First-principles data

Calculations on beta-As2Te3 (uniaxial strain ε = -3% along [0001]) with LDA yield a total energy per atom referenced to zero strain of 3.049 meV atom⁻¹ and a tension-positive uniaxial stress of -1.209 GPa.
Calculations on KNaBaSn (F-43m) with LC-ωPBE yield a theoretical lowest direct band-gap energy E_dir of 5.058 eV.
Calculations on LaOsSi3 (I4mm) with HSE06 yield a lowest zone-center optical phonon frequency (negative if imaginary) of 126.0 cm^-1.
With TASK, we obtain for GaO7Si2Y (C2) (remark: doubtful) a directional harmonic mean hole mass ⟨1/m_h*⟩⁻¹ of 2.098 m0.
Calculations on BiLiRb2 (Cmcm) with SevenNet-0+D3(BJ) (machine-learned potential) yield a cell volume per atom of 40 Å3/atom.
With PBEsol, we obtain for Sr2Ag2SeTeF2 (P4mm) an effective mass of electrons of 0.23 m0.
With PET-OMAD-S (machine-learned potential), we obtain for tetragonal CuO2Sr a cell volume per atom of 13 Å3/atom.
With PBEsol, we obtain for ordered NiAl0.5Ga0.5 (P4/mmm) (at the lattice parameters of Pd2AlGa) a lowest zone-center optical phonon frequency (negative if imaginary) of 67.55 cm^-1.
Calculations on ordered PbSe0.8Te0.2 (C2/m) (uniaxial strain ε = +1.5% along [001]) with PBEsol (remark: without LO-TO splitting) yield a highest Γ-point phonon frequency of 133 cm^-1.
Calculations on Mg2N2Zn (C2/m) with r2SCAN+rVV10 yield a cell volume per atom of 13 Å3/atom.
Calculations on Sb2Se5Sn (P1) (biaxial ε_∥ = -0.8%, (001) plane) with rVV10 (remark: without LO-TO splitting) yield a highest Γ-point phonon frequency of 225 cm^-1.
With LDA, we obtain for ordered In0.4Al0.6P (I-4m2) (at the lattice parameters of In2Al3As5) a theoretical energy gap of 1.2 eV.
With SevenNet-0+D3(BJ) (machine-learned potential), we obtain for Al3Ga3InP4Sb3 (Cm) (+3% (001) biaxial strain, out-of-plane dimension fixed) a total energy per atom referenced to zero strain of 17.71 meV atom⁻¹ and an average of the two in-plane principal stresses (tension taken as positive) of 3.653 GPa.
Calculations on ordered AlAs0.2Sb0.8 (Imm2) (under 1 GPa pressure) with DD-r2SCANH yield a theoretical lowest direct band-gap energy E_dir of 1.620 eV.
Calculations on Fe3Ni2Pt (P3m1) with r2SCAN yield a lowest zone-center optical phonon frequency (negative if imaginary) of -66.43 cm^-1.
Measurements on unstrained CaO4W (I41/a) find an electronic permittivity of 3.4 (in the basal plane) and a refractive index of 1.92 (at 430 nm). Calculations on CaO4W (P2/c) (biaxial ε_∥ = +1.6%, (100) plane) with PBEsol yield a lowest zone-center optical phonon frequency (negative if imaginary) of 71.12 cm^-1, an average electronic part of the relative permittivity of 4.193 and a direction-averaged n(0) of 2.048.
With PBEsol, we obtain for GaSbTa6 (Pm-3) an enthalpy of formation of -0.1 eV per atom.
Calculations on Ba2H2S (P-3m1) with PBEsol yield a lowest zone-center optical phonon frequency (negative if imaginary) of 72.30 cm^-1, an average electronic part of the relative permittivity of 4.413, a direction-averaged n(0) of 2.101 and a signed birefringence (n_ε − n_ω) of 0.015.
Calculations on BaFNiP (P4/nmm) with HSE06 yield a lowest zone-center optical phonon frequency (negative if imaginary) of -79.45 cm^-1.
With r2SCAN+rVV10, we obtain for AgCuBi (F-43m) a DOS within ~0.4 eV of E_F of 0.355 states/eV per atom.
Calculations on wurtzite OZn (biaxial ε_∥ = -3%, (10-10) plane) with Tersoff (force field) yield a lowest zone-center optical phonon frequency (negative if imaginary) of 159.9 cm^-1.
Calculations on Ge3Si11 (R3m) with HSE06 yield a cell volume per atom of 21 Å3/atom.
Calculations on ClI3MgRb2 (Immm) with PBEsol yield a Voigt–Reuss–Hill shear modulus of 6.37 GPa, a Young's modulus (Voigt–Reuss–Hill average) of 16.93 GPa, a highest zone-center phonon frequency of the computed cell of 263.9 cm^-1, a Poisson's ratio ν_H in the Hill approximation of 0.330, a v_L (polycrystal) of 2.552 km/s and a polycrystalline transverse sound velocity of 1.285 km/s.
Experimentally, SnS (Pnma) at ambient pressure has a volume of 24.31 Å³/atom (diffraction). With PBEsol, we obtain for alpha-SnS (Pnma) (at 1.5 GPa) a cell volume per atom of 23 Å3/atom.